Simulation summary

formula; symmetry; case; method; remark; result; observed
NaFe5O8; R-3m; -; PBE+U; -; largest spin moment on one atom 4.240 μB; -
KCo2In9; P6/mmm; P = 2 GPa; PBE; -; change in volume -3.730 %; -
ordered Hf0.5Ti0.5O2; P-4m2; -; revPBE; doubtful: it includes the strain energy of another functional's geometry; energy of formation -3.0 eV per atom; HfTiO4 (orthorhombic alpha-PbO2 type, disordered, Pbcn): formation enthalpy -2034 kJ/mol, or -3.513 eV/atom (powder, 298 K, oxide-melt solution calorimetry with tabulated oxide enthalpies)
InGa2Al2As5; Cm; (001) biaxial strain, ε∥ = +2%, ε⊥ = 0; PBE; -; "energy relative to the unstrained cell 8.209 meV/atom; mean in-plane stress, positive in tension 2.612 GPa"; -
Lu2Pb2O7; C2/m; -; r²SCAN+rVV10; -; mean electron mass 0.34 electron masses; -
CuAu-I ordered GaInAs2; P-4m2; +0.5% biaxial strain in the (001) plane; LDA; -; "energy relative to the unstrained cell 0.364 meV/atom; mean in-plane stress, positive in tension 0.467 GPa"; -
PbSrSb4O12; P-31m; -; PBEsol; -; "density 6.186 g/cm³; mean distance to the nearest neighbour 2.060 Å; lattice constant a 5.301 Å; lattice constant c 10.74 Å; mean distance from the Sr site to its 6 nearest neighbours 2.542 Å"; -
ordered Cd0.25Zn0.75S; P3m1; -; PBE; -; energy of formation -0.8 eV per atom; -
GeSe2; P-3m1; -; PBE+D3(BJ); -; "density 5.744 g/cm³; mean distance to the nearest neighbour 2.574 Å; lattice constant a 3.602 Å; lattice constant c 5.933 Å; mean distance from the Ge site to its 6 nearest neighbours 2.574 Å"; GeSe2 (amorphous): density 4.22 g/cm³
Al3InSb2As2; Pmm2; -; PBE+D3; -; mean electron mass 0.07 electron masses; -
C14 Laves phase CaCd2; -; -; PET-OMat-S (machine-learned potential); -; bulk modulus 37 GPa; -
YLaSiGeO7; P1; -; MACE-MPA-0 (machine-learned potential); -; volume 15 Å³ per atom; -
NbVN2; Pmm2; -0.8% biaxial strain in the (001) plane; WC; -; density of states within about 0.2 eV of the Fermi level 0.142 states/eV per atom; -
Cs2Pd2PtS4; Fmmm; -; r2SCAN; -; "lattice constant a 6.304 Å; lattice constant b 10.91 Å; lattice constant c 14.21 Å; density 5.447 g/cm³; mean distance to the nearest neighbour 2.656 Å"; -
Ba2Zr2N3F3; P4mm; -; PET-MAD-S 1.6 (machine-learned potential); -; "shear modulus (Hill average) 48.12 GPa; Young's modulus (Hill average) 121.7 GPa; Poisson's ratio (Hill average) 0.265; longitudinal speed of sound in a polycrystal 5.213 km/s; transverse speed of sound in a polycrystal 2.948 km/s; elastic Debye temperature 382.0 K"; -
PbSi3CGe3; R3m; P = 3 GPa; PBE; -; density of states within about 0.2 eV of the Fermi level 0.267 states/eV per atom; -